{"formula": "IrTe₆Br₃", "sg": "#167", "xc": "r2SCAN+rVV10", "mass per unit volume [g cm⁻³]": 6.42, "E_compound − E_competing phases [meV per atom]": -34, "cohesive energy of the solid [eV per atom]": 3.03}
{"formula": "Sm₂Rh₇ intermetallic", "sg": "#166", "xc": "PBE", "enthalpy of formation [eV per atom]": -0.45}
{"formula": "Cs2RbMn2F9", "sg": "C2", "xc": "r2SCAN+U+rVV10", "remark": "the magnetic order is undecided", "largest atom-resolved magnetic moment [μB]": 3.23, "volume magnetization μ0M [T]": 0.39, "energy of the lowest non-ferromagnetic order relative to the ferromagnetic state [meV per magnetic atom]": 0.0}
{"formula": "S", "sg": "#148", "xc": "r2SCAN+rVV10", "magnetization M [μB/atom]": 0.00}
{"formula": "LiBa₄SbSe₃", "sg": "#194", "xc": "HSE06", "theoretical band gap Eg [eV]": 1.38}
{"formula": "GaI₃ (gallium iodide)", "sg": "#148", "xc": "r2SCAN+D4", "magnetization M [μB/atom]": 0.00}
{"formula": "Li₂MnF₄ (lithium manganese fluoride)", "sg": "#139", "xc": "r2SCAN+U", "largest atom-resolved magnetic moment [μB]": 4.19, "volume magnetization μ0M [T]": 0.00, "energy of the lowest non-ferromagnetic order relative to the ferromagnetic state [meV per magnetic atom]": -26}
{"formula": "AlSiSe₃", "sg": "#148", "xc": "r2SCAN+rVV10", "energy cost of selenium loss to the elemental solid [eV per Se atom]": 0.77, "relative mass loss Δm/m0 for the first Se removal step [%]": 40.6}
{"formula": "CuSiB₆S₂", "sg": "#2", "xc": "r2SCAN+rVV10", "enthalpy of formation [eV per atom]": -0.18}
{"formula": "KMnFeTe₃ (potassium manganese iron telluride)", "sg": "#63", "xc": "r2SCAN", "largest atom-resolved magnetic moment [μB]": 4.31, "volume magnetization μ0M [T]": 0.00, "unsigned degree of spin polarisation at EF [%]": 0.0, "energy of the lowest non-ferromagnetic order relative to the ferromagnetic state [meV per magnetic atom]": -219}
{"formula": "CuC4N3", "sg": "C2/c", "xc": "r2SCAN+rVV10", "theoretical minimum direct band gap [eV]": 2.07}
{"formula": "MnPdC (manganese palladium carbide)", "sg": "#160", "xc": "r2SCAN", "mass per unit volume [g cm⁻³]": 8.36, "E_compound − E_competing phases [meV per atom]": 618, "cohesive energy of the solid [eV per atom]": 4.73, "DOS at the Fermi level [per eV per atom]": 0.35}
{"formula": "CoSbO4", "sg": "I41md", "xc": "HSE06", "magnetization M [μB/atom]": 0.00}
{"formula": "CsSO₃F", "sg": "#46", "xc": "HSE06", "cell volume per atom [A^3/atom]": 19.6}
{"formula": "Li₂PdAl intermetallic", "sg": "#216", "xc": "PBE", "enthalpy of formation [eV per atom]": -0.53}
{"formula": "NiAs-type VP", "sg": "#194", "case": "NM calculation", "xc": "r2SCAN", "shear modulus [GPa]": 116, "Young's modulus [GPa]": 287}
{"formula": "LaHg2", "sg": "P6/mmm", "xc": "r2SCAN", "unsigned degree of spin polarisation at EF [%]": 24, "energy of the lowest non-ferromagnetic order relative to the ferromagnetic state [meV per magnetic atom]": 8}
{"formula": "KLiBe₂As₂ (potassium lithium beryllium arsenide)", "sg": "#164", "xc": "r2SCAN+rVV10", "cell volume per atom [A^3/atom]": 18.6}
{"formula": "trirutile-type Bi₂MgO₆", "xc": "r2SCAN+rVV10", "mass per unit volume [g cm⁻³]": 7.88, "E_compound − E_competing phases [meV per atom]": 13, "cohesive energy of the solid [eV per atom]": 4.12}
{"formula": "KAsO₃", "sg": "#148", "experiment": "KAsO3 (P21/c): volume = 17.18 Å³/atom (100 K, diffraction)", "xc": "r2SCAN", "cell volume per atom [A^3/atom]": 19.2}
{"formula": "U₂RuSb₄ (uranium ruthenium antimonide)", "sg": "#115", "xc": "r2SCAN+rVV10", "magnetization M [μB/atom]": 0.00}
{"formula": "Tl2Bi2SnS6", "sg": "P-31m", "xc": "HSE06", "theoretical minimum direct band gap [eV]": 1.18}
{"formula": "SiPS", "sg": "#35", "xc": "r2SCAN+rVV10", "cell volume per atom [A^3/atom]": 21.6}
{"formula": "RbLiLu₂O₄ (rubidium lithium lutetium oxide)", "sg": "#166", "case": "element: Li", "xc": "PBEsol, harmonic", "lowest non-acoustic phonon frequency at Γ using the PBEsol functional (negative values denote imaginary modes) [1/cm]": 43, "GGA-PBEsol frequency of the top Gamma-point phonon excluding the LO shift [1/cm]": 532, "min ωph(q) over cell-doubling q (PBEsol, < 0 if imaginary) [1/cm]": 27, "most negative phonon frequency (PBEsol, 0 if no imaginary modes) [1/cm]": -23, "PBEsol highest phonon frequency ω_max [1/cm]": 553}
{"formula": "Nb3Sb2Te5", "sg": "I-43m", "xc": "r2SCAN+rVV10", "mass per unit volume [g cm⁻³]": 8.06, "E_compound − E_competing phases [meV per atom]": -22, "cohesive energy of the solid [eV per atom]": 4.34}
{"formula": "LaVRu₄Ge₃ (lanthanum vanadium ruthenium germanide)", "sg": "#107", "xc": "r2SCAN", "enthalpy of formation [eV per atom]": -0.58}
{"formula": "K2Sc2GeTe5", "sg": "R3m", "xc": "r2SCAN+rVV10", "mass per unit volume [g cm⁻³]": 4.70, "E_compound − E_competing phases [meV per atom]": 17, "cohesive energy of the solid [eV per atom]": 3.86}
{"formula": "SrP₂O₆", "sg": "#5", "experiment": "SrP2O6 (P21/c): volume = 13.76 Å³/atom (diffraction)", "xc": "r2SCAN", "cell volume per atom [A^3/atom]": 14.2}
{"formula": "GdAuCd intermetallic", "sg": "#189", "xc": "r2SCAN", "largest atom-resolved magnetic moment [μB]": 7.16, "volume magnetization μ0M [T]": 1.27, "unsigned degree of spin polarisation at EF [%]": 1, "energy of the lowest non-ferromagnetic order relative to the ferromagnetic state [meV per magnetic atom]": 9}
{"formula": "La2MnGaO6", "sg": "P21/c", "xc": "r2SCAN+U", "remark": "the magnetic order is undecided", "magnetization M [μB/atom]": 0.00}
{"formula": "MgCo₂NiC (magnesium cobalt nickel carbide)", "sg": "#123", "xc": "r2SCAN", "mass per unit volume [g cm⁻³]": 6.49, "E_compound − E_competing phases [meV per atom]": 37, "cohesive energy of the solid [eV per atom]": 4.71, "DOS at the Fermi level [per eV per atom]": 0.17}
{"formula": "Hg₂WS₂ (mercury tungsten sulfide)", "sg": "#156", "xc": "r2SCAN+rVV10", "cell volume per atom [A^3/atom]": 21.3}